Calculated properties

[DFT (LDA)] L12 Ni3Fe in Pm-3m, at 2.5 GPa: electronic DOS in a window of about ±0.2 eV centered on the Fermi energy = 0.814 states/eV per atom, mean Fermi speed = 2.684 10⁵ m/s, spin polarization around the Fermi energy = -60.33 %, highest spin magnetic moment among all atomic sites = 2.742 μB; vs experiment: Ni3Fe (Pm-3m) at ambient pressure: ordered moment 2.97 μB (for Fe, neutron diffraction)
[DFT-r2SCAN] NiCoN₂Cl₂ in Amm2, on the lattice of NiZnN2Cl2: electronic DOS in a window of about ±0.2 eV centered on the Fermi energy = 0.534 states/eV per atom, spin polarization around the Fermi energy = 13.99 %, highest spin magnetic moment among all atomic sites = 1.800 μB